Lattice thermal conductivity at 300 K: calculated and measured

C (Fd-3m): calculated: DFT (r2SCAN) 2335 W/(m K); PET-OMAD-S (machine-learned potential) 2038 W/(m K); DFT (PBEsol) 2356 W/(m K) | expt.: 2000 W/(m K) (thermal conductivity, diamond, 293 K)
LaRhO3 (Pnma): calculated: Boltzmann equation in PET-MAD, on a structure that the potential relaxed and DFT didn't, by the Boltzmann equation in a learned potential 4.06 W/(m K) | expt.: 1.5 W/(m K) (thermal conductivity, GdFeO3 type, polycrystal, 300 K)
jadeite (NaAlSi2O6): calculated: Boltzmann equation in r2SCAN 9.52 W/(m K); DFT (r2SCAN) 8.8 W/(m K) | expt.: 5.62 W/(m K) (thermal conductivity, jadeite, 298 K); 5.611 W/(m K) (thermal conductivity, jadeite, 298 K); 6.661 W/(m K) (thermal conductivity, jadeite)
ZrIrSb (F-43m): calculated: Boltzmann equation in PET-MAD, on a structure that the potential relaxed and DFT didn't, by the Boltzmann equation in a learned potential 14.64 W/(m K); Boltzmann equation in PET-OMAD, on a structure that the potential relaxed and DFT didn't, by the Boltzmann equation in a learned potential 14.73 W/(m K) | expt.: 9.5 W/(m K) (thermal conductivity, polycrystal, 97% dense, 300 K, laser flash); 9.3 W/(m K) (thermal conductivity, polycrystal, 97% dense, 300 K, laser flash)